CeNiAl4 (Cmcm): calculated and measured properties

Volume. Calculations give 17.21 Å³/atom with DFT-PBEsol, 17.67 Å³/atom with DFT (r2SCAN), 17.2 Å³/atom with hybrid DFT (HSE06), 17.74 Å³/atom with DFT-PBE and 17.67 Å³/atom with PET-OMat-S (machine-learned potential). Measurements give 18.17 Å³/atom (diffraction).

Band gap. Calculations give 0.00 eV with hybrid DFT (HSE06), 0.00 eV with OFR2, 0.00 eV with DFT-PBEsol, 0.00 eV with DFT-PBE, 0.00 eV with DFT (r2SCAN), 0.00 eV with DFT (LDA) and 0.00 eV with HSEsol+SOC. Experiment gives 0 eV (a metal, no gap).